Computed values

compound  symmetry  case  theory  remark  result  experiment
Al2BiAcO6  Imm2  -  hybrid DFT (HSE06)  -  magnetic moment 0.00 Bohr magnetons per atom  -
PbWNbTi  P4/nmm  -  DFT (r2SCAN)  -  atomic volume 20.2 Å³ per atom  -
wurtzite-derived zinc antimony nitride  -  -  r²SCAN+rVV10  -  crystallographic density Dx 6.37 g/cm3; energy relative to competing phases 30 meV atom⁻¹; atomisation energy per atom 3.45 eV atom⁻¹  -
KWO3  Cmcm  (010) surface  DFT (r2SCAN)  -  work function φ 1.30 eV  -
GeTe (germanium(II) telluride)  R-3m  -  the RPA on formation and cohesion (on r²SCAN's orbitals)  -  formation energy in the random phase approximation -0.03 eV atom⁻¹; E_coh (RPA) 3.07 eV atom⁻¹  GeTe (R3m): formation enthalpy = -49.6 kJ/mol (at 298 K), cohesive energy = 589 kJ/mol (heats of formation)
TcCu16Y7O32  C2  -  r²SCAN+U  the magnetic order is undecided  magnetic moment 0.00 Bohr magnetons per atom  -
Ta2FeMn3N6  P21  -  DFT (r2SCAN)  -  maximum atomic magnetic moment μ_max 3.69 μB; μ0M 0.00 T; FM stabilisation energy against the most favourable competing order -260 meV per magnetic atom  -
Sn4AgPt3  Cmce  (100) surface plane  DFT (r2SCAN)  -  surface energy γ 0.95 J m⁻²  -
V2SiO4  Imma  -  DFT (r2SCAN)  -  magnetic moment 0.00 Bohr magnetons per atom  -
AlLaSr2O5  Ima2  -  r²SCAN+rVV10  -  bulk elastic modulus 112 GPa  -
Mg8SbP3N12  Cm  -  hybrid DFT (HSE06)  -  theoretical band-gap energy (incl. SOC) 3.90 eV  -
4H-SiC  P63mc  -  DFT (r2SCAN)  -  shear modulus 204 GPa; Young's modulus E 472 GPa  Young's modulus = 480 GPa (4H, single crystal, 298 K, p-type layer, doubly-clamped beams, resonant beam frequency); SiC (phase not stated): shear modulus = 168 GPa (298 K)
TlSbO4  P21/c  (11-1) surface  DFT (r2SCAN)  -  surface energy γ 0.89 J m⁻²  -
GeAs4Te7  P-3m1  -  hybrid DFT (HSE06)  -  theoretical energy band gap 0.51 eV  -
SrCaO4H2  C2/m  -  hybrid DFT (HSE06)  -  theoretical direct band gap 4.77 eV; theoretical band-gap energy (incl. SOC) 4.48 eV  -
Co3FeMo4Si4  Pm  -  DFT (r2SCAN)  -  crystallographic density Dx 8.29 g/cm3; energy relative to competing phases 18 meV atom⁻¹; atomisation energy per atom 5.40 eV atom⁻¹; DOS at EF 0.47 per eV per atom  -